{"compound": "Nb₂MnFeIr₂Al₂", "space_group": "#115", "system": "under biaxial strain of -0.75% in the (001) plane", "method": "DFT-PBEsol", "volume [Å³ per atom]": 13.8}
{"compound": "Ti4O5", "space_group": "I4/m", "method": "PET-OMAD-S (machine-learned potential)", "volume [Å³ per atom]": 9.8}
{"compound": "Fe₂AlB₂ MAB phase", "system": "uniaxially strained by +3.6% along [100]", "measured": "unstrained Fe2AlB2 (Cmmm): volume = 9.28 Å³/atom (diffraction)", "method": "MS-PBEl", "volume [Å³ per atom]": 9.3}
{"compound": "Ba₂CoCuN₂", "space_group": "#47", "method": "MACE-MPA-0 (machine-learned potential)", "volume [Å³ per atom]": 19.3}
{"compound": "AgIn₅", "space_group": "#65", "system": "under biaxial strain of -0.8% in the (100) plane", "method": "DFT-PBEsol", "volume [Å³ per atom]": 23.4}
{"compound": "RbY2TlSe4", "space_group": "P-6m2", "method": "DFT-r2SCAN", "volume [Å³ per atom]": 29.9}
{"compound": "HfVO₄", "space_group": "#12", "system": "under biaxial strain of +0.8% in the (001) plane", "method": "DFT-r2SCAN", "volume [Å³ per atom]": 13.0}
{"compound": "LaSn₂TaO₆", "space_group": "#225", "method": "SCAN+rVV10", "volume [Å³ per atom]": 15.7}